First-principles data

DFT (r2SCAN) run on MgBe4S5 [I-4] finished: mean linear thermal expansion coefficient at 300 K within the full quasi-harmonic approximation (r2SCAN) = 7.1 ppm/K, fraction of the positive contribution to thermal expansion canceled by modes with negative Grüneisen parameters at 300 K (r2SCAN) = 2 %
r²SCAN+rVV10 run on PdRh3Ba2 [R-3m, no. 166] finished: formation enthalpy = -0.3 eV per atom
DFT (r2SCAN) run on Zn5Lu3K2Ge5 [P3m1, no. 156] finished: rms group velocity of electrons at the Fermi energy = 4.31 10⁵ m/s, intermediate plasma frequency ω_p normalized to the smallest ω_p = 8.0
hybrid DFT (HSE06) run on CuKO [Cmcm, no. 63] finished: computed minimum direct band gap = 2.47 eV
hybrid DFT (HSE06) run on trigonal Mg3As2 finished: computed bandgap = 1.5 eV; vs measured: Mg3As2 (cubic, Ia-3): band gap = 2.6 eV
r²SCAN, from the optical spectrum run on ZnPtSi [Pnma, no. 62] finished: intraband plasma energy ħω_p = 5.00 eV
DFT (r2SCAN) run on α-quartz SiO2 finished: formation enthalpy = -3.1 eV per atom; vs measured: formation enthalpy = -910.6 kJ/mol (298.15 K, CODATA key value)
r²SCAN+U run on CrFeO3 [R-3, no. 148] finished: net magnetization = 0.4 Bohr magnetons per atom
r²SCAN+D4 run on Si2IBr [P3m1, no. 156] finished: net magnetization = 0.0 Bohr magnetons per atom
DFT (r2SCAN) run on InMg2B2 [P63/mmc, no. 194] finished: formation enthalpy = -0.1 eV per atom
PBEsol, for the best-conducting or the mean polarisation run on BeBaP [P-6m2, no. 187], wavelength: 800, thickness: 10 finished: lowest plasmon energy (best-conducting or mean polarization) = 11.30 eV
Boltzmann equation in PET-MAD, on a structure that the potential relaxed and DFT didn't run on NaRbBr2 [R-3m, no. 166], temperature: 200 finished: proportion of lattice thermal conductivity due to interband phonon tunnelling at 200 K (Boltzmann transport, machine-learned interatomic potential) = 7 %, four-phonon scattering rate normalized to the total rate for heat-carrying phonons at 200 K (BTE with MLP force constants) = 13 %, phonon MFP at 50% of cumulative κ_L at 200 K from the Boltzmann transport equation with an MLIP = 8.2 nm
DFT (r2SCAN) run on BeCaGe [P4/nmm, no. 129] finished: calculated density = 3.62 g/cm³, energy relative to competing phases = 61 meV atom⁻¹, total DOS at the Fermi energy = 0.10 per eV per atom
DFT (r2SCAN) run on Hg2Li [P6/mmm, no. 191] finished: energy relative to competing phases = 35 meV atom⁻¹, total DOS at the Fermi energy = 0.30 per eV per atom
DFT (PBEsol) run on Ti3CSb [Cmcm, no. 63] finished: formation enthalpy = -0.8 eV per atom
PBEsol, with HSE06's band energies run on LuHSe [P-6m2, no. 187], carriers: holes finished: acoustic-phonon contribution to the hole resistivity, to the nearest 5% = 0.0 %, hole density-of-states effective mass (HSE06 bands) = 0.31 m₀